{"compound": "Na₄Mn₄PAs₃", "space_group": "P4mm", "system": "(100)-plane biaxial strain: +0.8%", "method": "DFT (LDA)", "maximum local spin moment [Bohr magnetons]": 3.718}
{"compound": "Mn₃O₄", "space_group": "I4₁/amd", "system": "-1.5% uniaxial deformation along [001]", "method": "DFT-PBE", "remark": "not the ground state", "maximum local spin moment [Bohr magnetons]": 4.337, "E_strained − E_unstrained [meV atom⁻¹]": 0.809, "tension-positive uniaxial stress [GPa]": -1.311, "observed": "unstrained Mn3O4 (hausmannite, I41/amd): ordered moment = 3.64 μB (for Mn, 4.7 K, octahedral B site)"}
{"compound": "M'-type GdTaO₄", "method": "HSE03", "maximum local spin moment [Bohr magnetons]": 6.885}
{"compound": "Ag₂ZnFeF₇", "space_group": "Ima2", "method": "DFT-r2SCAN", "maximum local spin moment [Bohr magnetons]": 4.270}
{"compound": "CsMnI3", "space_group": "P63/mmc", "method": "DFT (LDA)", "maximum local spin moment [Bohr magnetons]": 4.168, "observed": "ordered moment = 3.7 μB (powder, for Mn, neutron diffraction)"}
{"compound": "Co₂ZrWO₈", "space_group": "Amm2", "method": "DFT-PBE", "remark": "not the ground state; doubtful", "maximum local spin moment [Bohr magnetons]": 2.648}
{"compound": "Sc₂FeO₃S", "space_group": "P-6m2", "method": "DFT-PBE", "maximum local spin moment [Bohr magnetons]": 3.630}
{"compound": "La₄Fe₇Si₆", "space_group": "Im-3m", "method": "DFT-PBE", "maximum local spin moment [Bohr magnetons]": 2.740}
{"compound": "Cd₂Fe₂Ta₂O₉", "space_group": "P-3c1", "method": "PBE+U", "maximum local spin moment [Bohr magnetons]": 3.760}
{"compound": "CrSnTe₃", "space_group": "R-3", "method": "rev-vdW-DF2", "maximum local spin moment [Bohr magnetons]": 3.008}
{"compound": "NaFeF₃", "space_group": "Cmcm", "system": "spin-polarized, FM", "method": "PBEsol+U", "maximum local spin moment [Bohr magnetons]": 3.600, "observed": "NaFeF3 (Pnma): ordered moment = 4.25 μB (for Fe, at 2 K, by neutron diffraction, on a powder)"}
{"compound": "CuCr₄AlTe₈", "space_group": "F-43m", "method": "DFT-PBE", "maximum local spin moment [Bohr magnetons]": 2.971}
{"compound": "V6Co7Ge16", "space_group": "Fm-3m", "method": "DFT-PBE", "maximum local spin moment [Bohr magnetons]": 1.360}
{"compound": "InCrBr3", "space_group": "P21/c", "method": "DFT (LDA)", "maximum local spin moment [Bohr magnetons]": 4.012}
{"compound": "Ba3LaFeO6", "space_group": "R-3c", "method": "PBE+U", "maximum local spin moment [Bohr magnetons]": 4.220}
{"compound": "Ba₂TiRuO₆", "space_group": "P4/mmm", "method": "DFT (LDA)", "remark": "doubtful", "maximum local spin moment [Bohr magnetons]": 0.001}